When CdAl2S4 (I-4) at ambient pressure is measured, the band gap is 3.82 eV (single crystal, 295 K, transmittance and reflectance). According to PBE, thiogallate-type cadmium thioaluminate (P = 2 GPa) has a computed bandgap of 2.92 eV.

According to PBE, SnSi7Ge8 (space group Cm) has a d_min(Ge–first shell) of 2.393 Å and a longest Ge bond length in the first coordination shell of 2.639 Å.